DFT results

- tetragonal Pb1 Sn1 Te2 [P4/mmm, No. 123], +1.5% [100] uniaxial strain, lateral dimensions fixed: vdW-DF (remark: without LO-TO splitting) maximum zone-center phonon frequency (no LO-TO splitting) 80 cm-1 [measured: unstrained Pb0.5Sn0.5Te (alloy, cubic rocksalt, Fm-3m): highest zone-centre phonon 41.13 cm⁻¹ (300 K, inelastic neutron scattering)]
- trigonal Ca1 Mg2 Sb2 [P-3m1, No. 164], ε_[11-20] = -0.5%, uniaxial: GGA-PBE (remark: without LO-TO splitting) maximum zone-center phonon frequency (no LO-TO splitting) 240 cm-1
- Na2SrTa2Te7 [I4/mmm]: SevenNet-l3i5 (machine-learned potential) (remark: without LO-TO splitting) maximum zone-center phonon frequency (no LO-TO splitting) 172 cm-1
- TaNbP2 [P3m1]: PET-OMat-S (machine-learned potential) (remark: without LO-TO splitting) maximum zone-center phonon frequency (no LO-TO splitting) 436 cm-1
- trigonal S1 Se3 Sn1 Ti1 [P3m1, No. 156]: SevenNet-l3i5+D3(BJ) (machine-learned potential) (remark: without LO-TO splitting) maximum zone-center phonon frequency (no LO-TO splitting) 310 cm-1
- hexagonal ordered InSe0.5S0.5 [P6_3mc, No. 186], pressurized to 4 GPa: PBE+D3(BJ) (remark: without LO-TO splitting) maximum zone-center phonon frequency (no LO-TO splitting) 293 cm-1
- LiBeAs [P4/nmm], -2% uniaxial strain along [100]: PET-OMat-S (machine-learned potential) (remark: without LO-TO splitting) maximum zone-center phonon frequency (no LO-TO splitting) 556 cm-1
- rock-salt TiN [Fm-3m], at 9 GPa: MEAM (force field) (remark: without LO-TO splitting) maximum zone-center phonon frequency (no LO-TO splitting) 490 cm-1